Simulation summary

According to optB88-vdW, Ti2HfC2 (R-3m) (remark: doubtful: it includes the strain energy of another functional's geometry) has a formation energy of -0.87 eV per atom.
According to HISS, LaH2Br (R-3m) (under 6 GPa) has a theoretical smallest direct gap of 4.060 eV.
At the SevenNet-l3i5 (machine-learned potential) level, CuAu2Mo (P4mm) shows a bulk modulus of 153 GPa.
At the M06-2X level, KH (potassium hydride) (R3m) shows a theoretical band gap of 6.09 eV.
According to LDA, W4VTa3 (P4/mmm) has a formation energy of -0.08 eV per atom.
According to PBEsol, TiRuNiAl (F-43m) (remark: without LO-TO splitting) has a highest zone-center phonon frequency of 327 cm⁻¹.
At the M05-2X level, Sc2MgGeO6 (P-3m1) (+1.6% equibiaxial strain in (0001), other strain components zero) shows a theoretical smallest direct gap of 3.227 eV.
According to PBEsol, Cu2Pt2La (P4/mmm) has a lowest optical phonon at the zone centre (negative if imaginary) of 47.90 cm⁻¹.
When Bi2O2Se (I4/mmm) is measured, a = 3.891, c = 12.21 Å (quoted from Boller 1973). According to r²SCAN, Bi2O2Se (I4/mmm) has a lattice constant a of 3.893 Å, a lattice constant c of 12.28 Å, a density of 9.437 g/cm³, a mean distance to the nearest neighbour of 2.513 Å, a shortest distance from O to its first shell of neighbours of 2.318 Å and a longest distance from O to its first shell of neighbours of 2.318 Å.
At the r²SCAN level, Ti3Zn2Si (P4/mmm) shows a density of states within about 0.2 eV of the Fermi level of 0.819 states/eV per atom, a Drude plasma energy (mean over directions) of 4.325 eV, a Drude plasma energy (in the basal plane) of 5.007 eV, a Drude plasma energy (along c) of 2.445 eV, a resistivity times mean free path, ρλ (mean over directions) of 10.48 10⁻¹⁶ Ω m² and a resistivity times mean free path, ρλ (in the basal plane) of 7.707 10⁻¹⁶ Ω m².
According to LDA, Bi2SnZn (R3m) has a lowest optical phonon at the zone centre (negative if imaginary) of 25.71 cm⁻¹.
According to HSE12s, GaSr2O4 (I4/mmm) has an elastic constant C11 of 188.8 GPa, an elastic constant C12 of 75.70 GPa, an elastic constant C13 of 84.73 GPa, an elastic constant C33 of 239.0 GPa and an elastic constant C44 of -30.68 GPa.
At the LDA level, Ti6Ga2C (P-62m) shows a formation energy of -0.49 eV per atom.
According to r2SCAN+D3(BJ), GaInSc2O6 (P-3m1) has a static dielectric constant of 27.3.
At the PBEsol level, CuAs3O8 (C2/m) (remark: doubtful: two programs disagree under PBEsol) shows a volume of 13.1 Å³ per atom.
At the OFR2 level, TaZr5 (P-62m) shows a theoretical band gap of 0.00 eV.